| Compound | Symmetry | Case | Theory | Remark | Result | observed |
|---|---|---|---|---|---|---|
| NaSrHfNbO₆ | F4̄3m | under biaxial strain of +3% in the (001) plane | SevenNet-0+D3(BJ) (machine-learned potential) | - | average volume per atom 14.0 Å³/atom | - |
| BaCaZr₂O₆ | Amm2 | - | HSE06@PBE | - | theoretical bandgap energy 5.28 eV | - |
| ZrPt₆Ag | P4/mmm | under biaxial strain of +1.2% in the (001) plane | MS-PBEl | - | average volume per atom 15.8 Å³/atom | - |
| Ni₂Cu₇Sn₃ | P3m1 | under an applied pressure of 10 GPa | PBEsol | - | theoretical bandgap energy 0.00 eV | - |
| MgNbRuAl | F4̄3m | - | vdW-DF | - | formation energy -0.34 eV atom⁻¹ | - |
| Sn₄Hg₂S₃Te₃ | Pm | under an applied pressure of 1 GPa | PBEsol | - | m_e* 0.15 m₀ | - |
| C₈H₁₆N₂O₈S₂ | P1̄ | - | rVV10 | doubtful: the cell isn't fully relaxed | average volume per atom 9.0 Å³/atom | volume = 9.32 Å³/atom (295 K, diffraction) |
| FeMg₂Al₃Ga₃ | P6̄2m | - | PBEsol+DMFT | - | maximum dynamically screened moment of a d shell in the paramagnetic state 0.385 Bohr magnetons; maximum equal-time d-shell moment 1.661 Bohr magnetons; effective mass enhancement 1.207 | - |
| C10H16N4O4 | P21/c | at 1 GPa | r2SCAN+D3(BJ) | - | lowest zone-centre optic mode frequency (negative when imaginary) 24.24 cm-1 | - |
| GeSe₃ | P2₁/m | under biaxial strain of +1.6% in the (001) plane | rev-vdW-DF2 | doubtful: the gap is so narrow that the bands may be crossed or inverted | theoretical direct band gap 0.234 eV | - |
| CTe₂ | Pbcn | under biaxial strain of +1.6% in the (001) plane | r2SCAN+D3(BJ) | - | average volume per atom 35.7 Å³/atom | - |
| β-AgGaO₂ | - | sheared by +1.8% between the [001] and [010] axes | r2SCAN | - | theoretical direct band gap 0.743 eV | unstrained AgGaO2 (β, cristobalite structure, Pna21): band gap = 2.18 eV |